At the PET-OMat-S (machine-learned potential) level, TlMgSc$_{2}$ (space group No. 225) (in the Li$_{2}$MgTl lattice) (remark: without LO-TO splitting) shows a top zone-centre optical mode of 301 cm^-1.
At the DFT-LDA level, ZnLa (space group No. 221) (remark: without LO-TO splitting) shows a top zone-centre optical mode of 126 cm^-1.
According to r2SCAN meta-GGA, cubic perovskite SnPbO$_{3}$ (space group No. 221) (remark: without LO-TO splitting) has a top zone-centre optical mode of 692 cm^-1.
At the PET-MAD-S 1.6 (machine-learned potential) level, Ru$_{2}$CrLi (space group No. 225) (biaxially strained by +1% in the (001) plane) (remark: without LO-TO splitting) shows a top zone-centre optical mode of 504 cm^-1.
According to DFT (PBE), Nb2AsP (space group Imm2) (+0.5% uniaxial strain along [100]) (remark: without LO-TO splitting) has a top zone-centre optical mode of 365 cm^-1.
According to MACE-MPA-0 (machine-learned potential), Pd$_{2}$CoRuSi$_{8}$ (space group No. 99) (remark: without LO-TO splitting) has a top zone-centre optical mode of 350 cm^-1.
At the DFT (PBE) level, Na6PBi (space group P-6m2) (remark: without LO-TO splitting) shows a top zone-centre optical mode of 210 cm^-1.
When Si0.5Ge0.5 (diamond-type random alloy, Fd-3m) is measured, the highest zone-centre phonon is 490 cm⁻¹ (film, 300 K, Raman scattering). At the DFT (PBEsol) level, wurtzite SiGe (space group P63mc) (+2.4% biaxial strain in the (0001) plane) (remark: without LO-TO splitting) shows a top zone-centre optical mode of 393 cm^-1.
According to GFN1-xTB (tight binding), MoWS$_{2}$Se$_{2}$ (space group No. 187) (remark: without LO-TO splitting) has a top zone-centre optical mode of 436 cm^-1.
According to revPBE+U, GeTiO$_{3}$ (space group No. 99) (remark: without LO-TO splitting) has a top zone-centre optical mode of 852 cm^-1.
According to DFT (PBE), Al2InN3 (space group Cmc21) (-1.5% biaxial strain in the (001) plane) (remark: without LO-TO splitting) has a top zone-centre optical mode of 727 cm^-1.
At the EAM (force field) level, Fe2Co2PtNi3 (space group Pmm2) (remark: without LO-TO splitting) shows a top zone-centre optical mode of 300 cm^-1.